Simulation summary

| Formula | Symmetry | Case | Method | Remark | Volume [Å³/atom] | experiment |
|---|---|---|---|---|---|---|
| trigonal Ni9GaGe2 | P-3m1 | - | HISS | doubtful | 11.2 | - |
| rhombohedral Be2CdZn2S5 | R3m | P = 4 GPa | PET-OMAD-S (machine-learned potential) | - | 17.3 | - |
| Cr2Pt | Fd-3m | - | PET-OMat-S (machine-learned potential) | - | 12.8 | - |
| monoclinic ordered PbSe1.5S0.5 | Pm | - | GGA-PBEsol | - | 29.0 | - |
| hexagonal BaPtSn | P-6m2 | - | GGA-PBEsol | - | 28.7 | - |
| rhombohedral Hf2NbC2 | R-3m | - | PET-OMAD-S (machine-learned potential) | - | 14.0 | - |
| tetragonal PtS (platinum(II) sulfide) | P42/mmc | - | DFT-LDA | - | 18.1 | volume 18.36 Å³/atom (diffraction) |
| tetragonal Zr2MgIn | I4/mmm | - | DFT-LDA | - | 20.5 | - |
| monoclinic NiTi | - | - | PET-OMAD-S (machine-learned potential) | - | 13.3 | volume 13.68 Å³/atom (diffraction) |
| Cd2SeTe | P-4m2 | -1.5% uniaxial strain along [001] | r²SCAN | - | 31.9 | - |
| tetragonal TiTe3 (titanium tritelluride) | P4/mmm | - | SevenNet-0 (machine-learned potential) | - | 28.4 | - |
| epsilon-tantalum nitride | P-62m | - | SG4 | - | 11.2 | volume 11.34 Å³/atom (diffraction) |
| monoclinic AlGa3SiO8 | Cm | - | MACE-MPA-0 (machine-learned potential) | - | 10.5 | - |
| rhombohedral RbCrS2 | R3m | +2% isotropic strain within the (10-10) plane | GGA-PBEsol | - | 21.3 | - |
| rocksalt tantalum carbide | Fm-3m | uniaxially strained by +3% along [110] | GGA-PBEsol | - | 11.1 | unstrained TaC (Fm-3m): volume 11.04 Å³/atom (diffraction) |
| monoclinic K2Ba2GaBO6 | Cm | - | GGA-PBEsol | - | 16.6 | - |
| tetragonal ordered Sc0.5Al0.5N | P4/mmm | P = 3 GPa | sX-LDA | - | 9.6 | - |
| orthorhombic Y2CuAg | Amm2 | - | PET-OMat-S (machine-learned potential) | - | 23.3 | - |
| orthorhombic Cs4Br2IClF4 | Amm2 | - | SevenNet-l3i5 (machine-learned potential) | - | 33.7 | - |
| monoclinic CuAu3F8 | C2/m | - | r2SCAN+D3(BJ) | - | 14.2 | - |
| tetragonal BeGaAlSe4 | I-4 | -0.8% isotropic strain within the (001) plane | PET-OMAD-S (machine-learned potential) | - | 21.8 | - |
| monoclinic Rb2SnGeSbBi | Cm | - | PET-OMat-S+D3(BJ) (machine-learned potential) | - | 37.0 | - |
| cubic TiTaMnNi | F-43m | +0.5% isotropic strain within the (001) plane | r²SCAN | - | 13.7 | - |
| monoclinic Ti3S3Se2Te | Cm | - | optB88-vdW | - | 22.0 | - |